Simulation summary

vdW-DF3-opt1 gives orthorhombic LAO (Imma) a volume per atom of 10.9 Å3/atom. In the lab, LaAlO3 (Pm-3m) shows a volume of 11.08 Å³/atom (diffraction). DFT (PBEsol) predicts that c-hafnium(IV) nitride (remark: without LO-TO splitting) has an ω_max(Γ) of 686 cm-1. DFT (LDA) predicts that trigonal Ge3 Si1 Sn2 (P3m1) has a volume per atom of 25.4 Å3/atom. PET-OMat-S+D3(BJ) (machine-learned potential) predicts that orthorhombic O8 Se3 Te1 (Ama2) (uniaxial strain ∥ [010]: -2%) (remark: without LO-TO splitting) has an ω_max(Γ) of 861 cm-1. DFT (PBEsol) gives tetragonal As2 Au1 In3 Te2 (P-4m2) (under 2 GPa pressure) a volume per atom of 29.2 Å3/atom. hybrid DFT (HSE06) gives orthorhombic Mo2 V1 (Cmcm) a DOS within ~0.2 eV of EF of 0.446 states/eV per atom. PET-OMAD-S (machine-learned potential) gives antiperovskite Sr3SnO (Pm-3m) (remark: without LO-TO splitting) an ω_max(Γ) of 243 cm-1. DFT (PBEsol) gives half-Heusler VRuSb a volumetric mass density of 8.533 g/cc, an average distance from each atom to its closest neighbor of 2.586 angstrom, a cell parameter a of 5.973 angstrom and a ⟨dNN⟩ (Ru site, 8-fold coordination) of 2.586 angstrom. When it is measured, a = 6.065 Å (experimental value quoted from Evers et al.).